crystal  space group  experimental value  theory  remark  E_form [eV per atom]
SnSe  Pm-3m  SnSe (Pnma): formation enthalpy -91 kJ/mol, or -0.47 eV/atom (298 K, thermochemical tables)  optPBE-vdW  -  -0.21
Ni6Ge2Si  P-62m  -  hybrid DFT (HSE06)  doubtful: it includes the strain energy of another functional's geometry  -0.44